Computed values

orthorhombic SnCdPAs (space group I212121), (100) biaxial strain, ε = +2%
functional: PET-OMAD-S (machine-learned potential)
volume: 26.8 Å³ per atom

monoclinic Ta2PtS4Se2 (space group C2/m)
functional: r2SCAN+D3(BJ)
volume: 20.2 Å³ per atom

rhombohedral ordered In0.2Al0.8N (space group R-3m)
functional: LDA
calculated band gap: 2.93 eV
experiment: In0.2Al0.8N (alloy, P63mc): band gap 4.24 eV (film, along c, 300 K, spectroscopic ellipsometry)

orthorhombic V5Sc (space group Cmmm), fixed ScMo5 cell
functional: r²SCAN
mean distance to the nearest neighbour: 2.635 Å
mean distance from the V site to its first shell of neighbours: 2.883 Å